{"formula": "Cd4SSe3", "sg": "Pmm2", "xc": "HSE06", "calculated largest gap near E_F [eV]": 1.564, "calculated gap between the highest occupied and lowest unoccupied levels [eV]": 1.564}
{"formula": "ZrS₂Br₂", "case": "chlorine-on-bromine substitution in a sheet, 3.57% Cl", "xc": "PBEsol", "calculated largest gap near E_F [eV]": 1.552, "calculated gap between the highest occupied and lowest unoccupied levels [eV]": 1.552}
{"formula": "Hg₃SnS₄", "sg": "I4̄2m", "xc": "HSE06", "calculated largest gap near E_F [eV]": 1.202, "calculated gap between the highest occupied and lowest unoccupied levels [eV]": 1.202}
{"formula": "Al₃GaSc₄N₈", "sg": "Cm", "xc": "DD-r²SCANH", "calculated largest gap near E_F [eV]": 4.303, "calculated gap between the highest occupied and lowest unoccupied levels [eV]": 4.303}
{"formula": "Sn₂PO₄Cl", "sg": "Ama2", "case": "sulfur-on-oxygen substitution (site 3 of 3), 1 in 24", "xc": "PBEsol", "remark": "doubtful: the cell isn't fully relaxed", "calculated largest gap near E_F [eV]": 2.575, "calculated gap between the highest occupied and lowest unoccupied levels [eV]": 2.575}
{"formula": "ferroelectric LiNbO3", "sg": "R3c", "case": "Si substituting for Li, 12.5% Si", "xc": "r²SCAN+rVV10", "calculated largest gap near E_F [eV]": 3.304, "calculated gap between the highest occupied and lowest unoccupied levels [eV]": 0.077, "experimental value": "undoped LiNbO3 (R3c): band gap = 4.19 eV (ultraviolet reflectivity)"}
{"formula": "NbLaBa₂O₆", "sg": "C2/m", "xc": "revPBE0", "calculated largest gap near E_F [eV]": 5.370, "calculated gap between the highest occupied and lowest unoccupied levels [eV]": 5.370}
{"formula": "Mo₃WS₂Te₆", "sg": "Cm", "xc": "r2SCAN", "calculated largest gap near E_F [eV]": 0.630, "calculated gap between the highest occupied and lowest unoccupied levels [eV]": 0.630}
{"formula": "AlLiRb₂H₆", "sg": "P3̄m1", "xc": "DD-r²SCANH", "calculated largest gap near E_F [eV]": 5.189, "calculated gap between the highest occupied and lowest unoccupied levels [eV]": 5.189}
{"formula": "NbLaO₄", "sg": "P2₁", "case": "neutral oxygen-site vacancy (site 1 of 4), 24-atom cell", "xc": "SCAN", "calculated largest gap near E_F [eV]": 2.805, "calculated gap between the highest occupied and lowest unoccupied levels [eV]": 0.491, "experimental value": "undoped NbLaO4 (monoclinic fergusonite, C2/c): band gap = 4.35 eV (powder, UV-vis diffuse reflectance)"}
{"formula": "Al₄P₃As", "sg": "Pmm2", "case": "germanium-on-aluminum substitution (next to 4 P), 1 in 16", "xc": "PBEsol", "remark": "doubtful: the moment doesn't fit the electron count, so bands are partly filled on this k-mesh", "calculated largest gap near E_F [eV]": 1.180, "calculated gap between the highest occupied and lowest unoccupied levels [eV]": 0.000}
{"formula": "AlGaSc₂N₄", "sg": "Pm", "xc": "HSE06", "calculated largest gap near E_F [eV]": 3.786, "calculated gap between the highest occupied and lowest unoccupied levels [eV]": 3.786}